At the r²SCAN level, SrAg2F4 (I4/mmm) shows a K0 of 75 GPa.

At the HSE level, ordered Ga₀.₇₅Al₀.₂₅N (No. 156) shows a calculated electronic band gap of 3.65 eV. Measurements on Ga0.75Al0.25N (alloy, P63mc) find a band gap of 3.95 eV (film, 106 nm, 300 K, spectroscopic ellipsometry).

At the r²SCAN+rVV10 level, Ta₂O₃ (No. 148) shows a ρ of 10.10 g/cm3, an E_compound − E_competing phases of 43 meV per atom and an E_coh of 7.67 eV per atom.

At the r²SCAN+rVV10 level, AgSb₃Te₂ (No. 164) shows a K0 of 61 GPa.

According to r²SCAN, Sc₃Sn (No. 194) has a largest local moment of 0.57 Bohr magnetons, a μ_0M_s of 0.30 T, a magnitude of the spin polarisation P at the Fermi energy of 22 % and an energy advantage of parallel spin alignment over the best alternative arrangement of 24 meV per magnetic atom.

According to r²SCAN+U+rVV10, NiCo₂SnO₆ (No. 7) has a formation energy from the elements of -1.33 eV per atom.

According to r²SCAN+rVV10, Rh2RuTe6 (Pbca) has a ρ of 8.85 g/cm3, an E_compound − E_competing phases of 24 meV per atom, an E_coh of 4.14 eV per atom and a Fermi-level density of states of 0.65 per eV per atom.

At the r²SCAN level, Ti₃Ta₄W₃B₈C₄N₂ (No. 187) shows a formation energy from the elements of -0.79 eV per atom.

At the r²SCAN level, the (14-50) surface of Cs₁₂BaI₁₄ (No. 148) shows an E_surf of 0.13 J/m2.

According to r²SCAN, ordered Sc₀.₇₅Al₀.₂₅N (No. 156) has a net magnetization of 0.00 μB per atom.

According to r²SCAN+U, NH₄FeMo₂O₈ (No. 62) has a largest local moment of 4.03 Bohr magnetons, a μ_0M_s of 0.00 T and an energy advantage of parallel spin alignment over the best alternative arrangement of -3 meV per magnetic atom.

At the r²SCAN level, the (11-22) surface of Co5Si3 (P63/mcm) shows an E_surf of 1.84 J/m2.

According to r²SCAN, FeCoSi (No. 62) has a formation energy from the elements of -0.20 eV per atom.

According to r²SCAN+DMFT at 600 K with a fixed double counting, paramagnetic, ZrFe₂Ge₂ (No. 139) (double counting: fixed, bands: r2scan, kelvin: 600) has an energy gap from paramagnetic DMFT of 0.0 eV and a largest screened local moment along one axis from paramagnetic DMFT of 1.54 Bohr magnetons.

At the r²SCAN level, Ga3WN5 (Cmc21) shows a ρ of 8.03 g/cm3, an E_compound − E_competing phases of 105 meV per atom and an E_coh of 4.98 eV per atom.

At the r²SCAN+DMFT at 600 K with no U on the anions, paramagnetic level, CuNiO₃ (No. 148) (double counting: following, bands: r2scan, kelvin: 600) (remark: with its metals' d counts shifted unequally) shows a DFT+DMFT mass enhancement factor of 1.08 and an electronic specific heat coefficient γ per formula unit from dynamical mean-field theory of 8.5 mJ/(mol K²).